Calculated properties

YAlN2 (space group R3m), (11-20) surface, 5.1 Å film; DFT-PBE; mean nearest-neighbour (NN) spacing: 1.958 Å; z_max − z_min of the slab's atomic positions: 3.724 Å; min. internuclear distance: 1.835 Å
ordered Mg0.5Zn0.5O (space group P3m1), V_O^{0} center (next to 1 Mg and 3 Zn), under -4.5% of biaxial strain in the (0001) plane, 36-atom cell, from the pure elements; DFT-PBEsol; E_f: 3.93 eV
AgAsO2(001) surface (space group C2), 6.3 Å film; DFT-PBEsol; CBM depth below vacuum: 2.94 eV
B20 nickel monosilicide(001) surface (space group P213), 4.5 Å film; DFT-PBEsol; mean nearest-neighbour (NN) spacing: 2.273 Å; z_max − z_min of the slab's atomic positions: 2.829 Å; min. internuclear distance: 2.254 Å
Cd5SeTe4 (space group R3m), (11-20) surface, 6.8 Å film; DFT-PBEsol; mean nearest-neighbour (NN) spacing: 2.719 Å; z_max − z_min of the slab's atomic positions: 5.020 Å; min. internuclear distance: 2.580 Å
Ir2PdNiSi2Ge2 (space group Pm); DFT-r2SCAN; N(E) within ~0.4 eV of EF: 0.248 states/eV per atom
Pt5Au3 (space group I4/mmm), Ag_Au center (next to 4 Au and 8 Pt), 1 in 12; DFT-PBE; energy of substitution: -0.20 eV
MgTe (space group Fm-3m), (110) surface, 8.4 Å film; PBEsol+D3(BJ) (remark: doubtful: it includes the strain energy of another functional's geometry); surface energy per unit area: 0.82 J m⁻²
NaInS2 (space group R-3m), Se_S center, 1 in 14; PBE+D3 (remark: doubtful: it includes the strain energy of another functional's geometry); energy of substitution: 0.15 eV
Ti4HgPbC2 (space group P-6m2); DFT-PBE (remark: doubtful: it includes the strain energy of another functional's geometry); E_f: -0.68 eV/atom
TaInS2 (space group P-6m2), (11-20) surface, 8.2 Å film; DFT-PBE (remark: doubtful: it includes the strain energy of another functional's geometry); surface energy per unit area: 1.15 J m⁻²
ordered SnS0.5Se0.5 (space group P21/m), two-dimensional crystal, 2 layers; DFT (LDA); CBM depth below vacuum: 3.86 eV
Ti3VO8 (space group Cm); DFT-PBEsol; avg. distance from Ti to its 5 NNs: 1.916 Å
Cu (space group Fm-3m), (111) surface, 8.4 Å film; PBEsol+D3 (remark: doubtful: it includes the strain energy of another functional's geometry); surface energy per unit area: 2.51 J m⁻² [experiment: Cu (fcc, Fm-3m): mean surface energy = 1.7 J/m²]
ordered GeSe0.75S0.25, two-dimensional crystal; PET-OMAD-S (machine-learned potential); mixing enthalpy ΔH_mix with respect to GeSe and GeS in the same 2D structure: 3.520 meV per atom
HFeSe2(010) surface (space group Pnnm), 5.9 Å film; vdW-DF-C09; electron work function: 4.88 eV
4H-germanium, V_Ge^{0} center (site 2 of 2), 32-atom cell, from the pure elements; DFT (LDA) (remark: doubtful: it includes the strain energy of another functional's geometry); E_f: 2.60 eV
Al2B2N3P (space group Cm); PET-MAD-S 1.6 (machine-learned potential); lowest Γ-point phonon frequency excluding acoustic modes (imaginary reported as negative): 158.1 cm^-1
Hf2SnGeO8 (space group Immm); revPBE (remark: doubtful: it includes the strain energy of another functional's geometry); formation energy referenced to the Cmmm phases of HfGeO4 and HfSnO4: 4.634 meV per atom
ordered Si0.5Sn0.25Ge0.25 (space group Cm); DFT-PBEsol; E_f: 0.10 eV/atom
ordered Ga0.5Al0.5Sb(11-20) surface (space group R3m), 6.6 Å film; DFT-PBE; CBM depth below vacuum: 4.67 eV
beta-iron monoboride (space group Pnma); RPBE; N(E) within ~0.2 eV of EF: 0.784 states/eV per atom; electron spin polarization in an energy window around EF: -69.87 %; largest local spin magnetic moment μ_spin: 1.262 μB [experiment: ordered moment = 1.1 μB (for Fe, 4 K, magnetisation)]
ilmenite-type MnNiO3 (space group R-3), neutral Mn vacancy, 40-atom cell; HSEsol (remark: doubtful); calculated max. energy gap near EF: 1.334 eV [experiment: MnNiO3 (rhombohedral, R-3): band gap = 2.2 eV (nanostructure, UV-visible absorption)]
MgPdO2(10-10) surface (space group R-3m), 4.4 Å film; DFT-PBEsol; N(E) within ~0.2 eV of EF: 0.700 states/eV per atom
Ga2Al2P3Sb (space group R3m), As_Sb center, 1 in 4; DFT (LDA); a-axis lattice constant: 3.930 Å; lattice constant c: 38.58 Å; mean dopant-site bond length (CN = 4): 2.414 Å; volumetric strain based on volume per atom: -1.587 %
ordered Zr0.25Ti0.75O2 (space group I-42m); DFT-PBEsol; mean electronic dielectric constant ε∞: 7.180; mean long-wavelength refractive index: 2.679; optical birefringence (extraordinary minus ordinary): -0.346
Bi3SbS2Te4(010) surface (space group Cm), 8.4 Å film; PBE+D4; CBM depth below vacuum: 4.14 eV
α-SnO (space group P4/nmm); revPBE+D3(BJ); N(E) within ~0.2 eV of EF: 0.040 states/eV per atom
Sn2SeO3 (space group R-3m); MACE-MPA-0 (machine-learned potential); volume per atom: 17.6 A^3/atom
ordered In0.25Al0.75As(100) surface (space group I4/mmm), 13.4 Å film; DFT-PBEsol; surface energy per unit area: 0.46 J m⁻²
BiSb3S2Te4(010) surface (space group Cm), 6.3 Å film; DFT (LDA); min. internuclear distance: 2.402 Å
Zn3SSeTe (space group P3m1), Zn_Te^{0} center, 24-atom cell, from the pure elements; r2SCAN+D3(BJ) (remark: doubtful: it includes the strain energy of another functional's geometry); E_f: 3.51 eV